Simulation summary

| Formula | Space group | System | Method | Remark | Result | lab value |
|---|---|---|---|---|---|---|
| GaInAsSb | No. 123 | - | HSE12 | - | volume 23.3 Å³ per atom | - |
| RuLaBa2O6 | No. 2 | - | r2SCAN | - | largest spin moment on one atom 2.099 μB | ordered moment 1.96 μB (powder, for Ru, neutron diffraction) |
| Ge2SnSSe2 | No. 164 | - | r2SCAN | - | calculated band gap 0.00 eV | - |
| AuCo4 | No. 87 | spin-unpolarized | r2SCAN | - | calculated band gap 0.00 eV | - |
| AuMn5 | No. 189 | - | TPSS | doubtful: it includes the strain energy of another functional's geometry | formation energy 0.41 eV per atom | - |
| magnesium cyanamide | No. 166 | under uniaxial strain of -2% in the [0001] direction | r2SCAN | - | volume 10.8 Å³ per atom | - |
| BaPtSi3 | I4mm | -4.5% biaxial strain in the (001) plane, other dimensions held | PBEsol | without LO-TO splitting | highest zone-center phonon 390 cm⁻¹ | - |
| Zn3Hg3Se4Te2 | No. 8 | - | Stillinger-Weber (force field) | - | shear modulus (Hill average) 22.83 GPa; Young's modulus (Hill average) 60.56 GPa; Poisson's ratio (Hill average) 0.327; longitudinal speed of sound in a polycrystal 3.569 km/s; transverse speed of sound in a polycrystal 1.811 km/s; elastic Debye temperature 200.9 K | - |
| MnFe2Si | Fm-3m | +3% biaxial strain in the (001) plane | PBEsol | - | density 7.449 g/cm³; mean distance to the nearest neighbour 2.418 Å; shortest distance from Mn to its first shell of neighbours 2.418 Å; longest distance from Mn to its first shell of neighbours 2.418 Å; strain normal to the (001) plane -3.915 % | - |
| CsKInBi | R3m | at 1.5 GPa | HSE06 | - | volume 40.4 Å³ per atom | - |
| Sn2SeO5 | No. 114 | at the lattice parameters of Sn2SO5 | HISS | - | calculated band gap 4.46 eV | - |
| eriochalcite (H4CuO2Cl2) | - | pressure: 7.5 GPa | r2SCAN+D3(BJ) | doubtful | electron effective mass 1.73 electron masses | - |